Calculated properties

Q: What does r²SCAN give for orthorhombic Ca2Cu9Au in Pmm2, #25?
A: The cell volume per atom is 15 Å^3/atom.

Task: estimate the G0W0 from r²SCAN result for rhombohedral Bi3Sb4 in R-3m, #166 (start: r²SCAN).
Answer: G0W0 quasiparticle lifetime of electrons 2 eV above the Fermi level 12.4 fs, G₀W₀ IMFP for 2 eV electrons 21.0 nm, G0W0 hole lifetime at 2 eV 6.5 fs, inelastic mean free path (IMFP) of 2 eV holes from G₀W₀ 6.6 nm and G₀W₀ IMFP for 5 eV electrons 2.8 nm

Q: What does r²SCANh give for orthorhombic bismuth niobate?
A: The calculated minimum direct band gap is 4.37 eV and the calculated density is 7.29 g/cm³.
Measurements on BiNbO4 (phase not stated) find a density of 7.297 g/cm³ (from XRD lattice parameters). Measurements on BiNbO4 (P-1) find an optical gap of 3.36 eV (at an unstated temperature, by diffuse reflectance, on a polycrystal).

Q: What does r²SCAN give for cubic NiRuAl2 in Fm-3m, #225?
A: The enthalpy of formation is -0.7 eV per atom.